corundum-type Ga$_2$O$_3$, -2% uniaxial strain along [0001] | GLLB-SC | average electron effective mass 0.28 mₑ [expt.: Ga2O3 (alpha (corundum, rhombohedral), R-3c): electron mass = 0.297 m_e (film, in the basal plane, infrared ellipsometry)]
YSc3InN5 [Cm], +3.6% uniaxial strain along [010], other dimensions held | PBE | average electron effective mass 0.40 mₑ
TiGe3O8 [C2/m] | PBE | average electron effective mass 1.27 mₑ
SnSSe, isolated sheet | r2SCAN | average electron effective mass 0.34 mₑ
In3GaP4 [Amm2], +1.5% biaxial strain in the (001) plane | PBEsol | average electron effective mass 0.05 mₑ
rhombohedral GaAlSb$_2$ [R3m] | WC | average electron effective mass 0.03 mₑ
tetragonal Zn$_2$SSe [P$\bar{4}$m2], +1.5% biaxial strain in the (001) plane | GLLB-SC | average electron effective mass 0.15 mₑ
ZrGeO4 [Pmma] | RPBE | average electron effective mass 0.45 mₑ